DFT results

Al2GaInN4 (space group #38); DFT (r2SCAN); calculated electronic band gap 2.1 eV
AsB3PSb (space group #156), uniaxial strain ∥ [0001]: -1.6%; DFT (PBEsol); calculated electronic band gap 0.5 eV
Cd4S5Sn (space group #139), under 0.5 GPa; rev-vdW-DF2; calculated electronic band gap 0.0 eV
FeMn2Si (space group #216), lattice fixed to that of Mn2FeGe; hybrid DFT (HSE06); calculated electronic band gap 0.0 eV
AsGa5InP5 (space group #156); rSCAN; calculated electronic band gap 1.3 eV
Sr2Sc2O5 (space group C2/m), at 2.5 GPa; GW (G0W0@r²SCAN); calculated electronic band gap 5.2 eV
Ca6ZrSe8 (space group Fm-3m), -2.4% biaxial strain in the (111) plane; DFT (LDA); calculated electronic band gap 1.4 eV
AlP (space group #136), uniaxial strain ∥ [001]: +3%; evGW@r²SCAN; calculated electronic band gap 2.4 eV; vs lab value: unstrained AlP (phase not stated): band gap 2.45 eV (approximate)
In4Al2AsPSb4 (space group C2); hybrid DFT (HSE06); calculated electronic band gap 0.7 eV
orthorhombic black P, uniaxial strain ∥ [100]: -0.75%; HSE06+D3(BJ); calculated electronic band gap 0.0 eV; vs lab value: unstrained P (orthorhombic layered black phosphorus, Cmce): band gap 0.3 eV (electrical measurements)
Zr3Pt2NiGa3 (space group P-62m); HSEsol+SOC; calculated electronic band gap 0.0 eV
ordered Zr1.5Ti0.5N (space group #38); rSCAN; calculated electronic band gap 0.0 eV
Cl4Pb (space group #121); HSE06+D3; calculated electronic band gap 3.5 eV
Mg4PbSeTe4 (space group #139), under 4 GPa; AM05; calculated electronic band gap 0.5 eV
CHgN2 (space group #14), uniaxial strain ∥ [001]: +2.4%, transverse dimensions constant; hybrid DFT (HSE06); calculated electronic band gap 3.2 eV
Al2Se4Zn (space group #121); HISS; calculated electronic band gap 3.6 eV; vs lab value: Al2Se4Zn (I-4): band gap 3.52 eV (13 K, optical energy gap)
Ba3O2Te (space group #164); DFT (LDA); calculated electronic band gap 0.4 eV
AlAsB3Sb3 (space group #6); DFT (r2SCAN); calculated electronic band gap 0.0 eV
BaLa2Pt8Sr (space group #71); hybrid DFT (HSE06); calculated electronic band gap 0.0 eV
CdSSeZn (space group #8), +1% (001) biaxial strain, out-of-plane dimension fixed; GLLB-SC; calculated electronic band gap 2.1 eV; vs lab value: Cd0.5Zn0.5S0.5Se0.5 (wurtzite, P63mc): band gap 2.43 eV (film, 300 K, optical transmission)
HfMoN4Zr2 (space group #47); PBEsol+DMFT; calculated electronic band gap 0.0 eV
Mo3S3Se2Te (space group Cm); HSE06+D3(BJ); calculated electronic band gap 1.1 eV
CSi7 (space group #38), +3.38% shear, axes [100] and [001]; DFT (r2SCAN); calculated electronic band gap 0.0 eV
BaHgSbH (space group P4/nmm), on the lattice of BaHgAsH; hybrid DFT (HSE06) (remark: doubtful: it relaxed to a cell whose proportions differ from the given one's by over 8%); calculated electronic band gap 0.0 eV
Cs2SrCdCl6 (space group Fm-3m); DD-PBE0; calculated electronic band gap 7.4 eV
rock-salt CaTe (space group #225), under 1.5 GPa; GW (G0W0@HSE06); calculated electronic band gap 3.1 eV; vs lab value: CaTe (Fm-3m) at ambient pressure: optical gap 4.1 eV
KCuCl2 (space group I-42d); hybrid DFT (HSE06); calculated electronic band gap 3.1 eV
AlN2Y (space group #12); hybrid DFT (HSE06); calculated electronic band gap 3.0 eV
CdHgSeTe (space group #6), uniaxial strain ∥ [001]: +0.8%; DFT (r2SCAN) (remark: doubtful: the gap is so narrow that the bands may be crossed or inverted); calculated electronic band gap 0.1 eV
CaMg2Sb2 (space group #164), +3% (0001) biaxial strain, out-of-plane dimension fixed; HSE06@PBE; calculated electronic band gap 1.2 eV
Cd3S3TeZn (space group #156); r²SCAN+D4; calculated electronic band gap 0.2 eV
Cd2Si2BiAs3 (space group C2); r²SCAN+rVV10; calculated electronic band gap 0.4 eV